Calculated properties

At the MACE-MPA-0 (machine-learned potential) level, GeSe2 (Pa-3) (at the lattice parameters of PbSe2) (remark: without LO-TO splitting) shows a maximum zone-center phonon frequency (no LO-TO splitting) of 210 cm⁻¹. At the DFT-HSE06 level, chalcopyrite CuInS2 (+3% isotropic strain within the (001) plane) (remark: without LO-TO splitting) shows a maximum zone-center phonon frequency (no LO-TO splitting) of 317 cm⁻¹. As measured, unstrained CuInS2 (I-42d) has a highest zone-centre phonon of 328 cm⁻¹ (infrared spectroscopy). At the DFT-HSE06 level, RbAu (Fm-3m) (on the lattice of CsAu) (remark: without LO-TO splitting) shows a maximum zone-center phonon frequency (no LO-TO splitting) of 43 cm⁻¹. At the DFT-PBEsol level, ScCoPdIn (F-43m) (remark: without LO-TO splitting) shows a maximum zone-center phonon frequency (no LO-TO splitting) of 234 cm⁻¹. According to DFT-PBEsol, Mg2EuAs2 (P-3m1) ((0001)-plane biaxial strain: -1.5%, cell clamped out of plane) (remark: without LO-TO splitting) has a maximum zone-center phonon frequency (no LO-TO splitting) of 288 cm⁻¹. According to DFT-r2SCAN, Cd2Be3S3Se2 (Imm2) (remark: without LO-TO splitting) has a maximum zone-center phonon frequency (no LO-TO splitting) of 573 cm⁻¹. At the CHGNet 0.3.0+D3(BJ) (machine-learned potential) level, F (P63/m) (external pressure of 4 GPa) (remark: doubtful: it relaxed to a cell whose proportions differ from the given one's by over 8%; without LO-TO splitting) shows a maximum zone-center phonon frequency (no LO-TO splitting) of 1027 cm⁻¹. According to DFT-r2SCAN, MgPt2In (I4/mmm) (+3% isotropic strain within the (001) plane) (remark: without LO-TO splitting) has a maximum zone-center phonon frequency (no LO-TO splitting) of 270 cm⁻¹.